Simulation summary

ScAl3C3 (Pnma), start: r²SCAN by GW (G0W0 from r2SCAN) -> computed energy band gap 1.06 eV
YRuSiO6 (P-31c) by HSE -> computed energy band gap 2.50 eV
VPt2Al4 (R-3m) by r²SCAN -> computed energy band gap 0.00 eV
K3TiMnFeAs4 (Aem2) by HSE -> computed energy band gap 0.00 eV
KCuCl3 (Ibam) by r2SCAN+U -> computed energy band gap 0.76 eV
SrRhAl (P-62m) by r²SCAN -> computed energy band gap 0.00 eV
CaNiScO4 (C2/c) by r2SCAN+U -> computed energy band gap 1.91 eV
CsCl-type rubidium bromide by HSE -> computed energy band gap 5.40 eV [expt.: RbBr (Fm-3m): band gap = 7.2 eV]
MgPd5P4 (Pnnm) by r2SCAN+rVV10 -> computed energy band gap 0.00 eV
Ni2GaAlS5 (P4/nmm) by r2SCAN+rVV10 -> computed energy band gap 0.64 eV
K4CdSbAs (R3m) by HSE -> computed energy band gap 1.25 eV
Cu4I3Br (Cm) by HSE -> computed energy band gap 1.67 eV
BiNb2O7 (P2_1/c) by r2SCAN+rVV10 -> computed energy band gap 2.21 eV
LiFe4N4 (P-43m) by r²SCAN -> computed energy band gap 0.00 eV
In2SiTe5 (P2221) by r2SCAN+rVV10 -> computed energy band gap 0.78 eV
YRh2Si2 (P4/nmm), nonmagnetic calculation by r²SCAN -> computed energy band gap 0.00 eV
BiOsO4 (Cmcm) by HSE -> computed energy band gap 1.95 eV
Hf4W7Tc3Zn2 (P4/mmm) by r²SCAN -> computed energy band gap 0.00 eV
Hf2TiN4 (P63/mmc) by r²SCAN -> computed energy band gap 0.38 eV
K5Ag8TbF32 (P422), start: r²SCAN by GW (G0W0 from r2SCAN) (remark: 4f levels left out) -> computed energy band gap 5.91 eV
ordered Rb3AsTe0.5Se1.5S2 (Cm) by GW (G0W0 from r2SCAN) -> computed energy band gap 3.46 eV
GdIn3O6 (P21/c) by r²SCAN -> computed energy band gap 2.63 eV
Bi2O3 (R3) by G0W0 with spin-orbit coupling -> computed energy band gap 4.04 eV [expt.: Bi2O3 (α): band gap = 2.85 eV (indirect)]
Cs2BaTe2O8 (Cm) by HSE -> computed energy band gap 4.82 eV